DFT results

| Formula | Symmetry | System | Theory | Result | experiment |
|---|---|---|---|---|---|
| theta-TaN | - | - | r2SCAN | density of states at the Fermi level 0.027 states/eV per atom | - |
| CdZnSe₂ | R3m | +3% biaxial strain in the (0001) plane, other dimensions held | PET-OMAD-S+D3(BJ) (machine-learned potential) | lowest optical phonon at the zone centre (negative if imaginary) 43.71 cm⁻¹ | - |
| NiO | R3̄m | - | TPSS | computed band gap 1.31 eV | band gap = 3.5 eV (4 K, optical reflectivity) |
| cubic perovskite GeTiO₃ | - | - | PBE | energy of formation -2.00 eV per atom | - |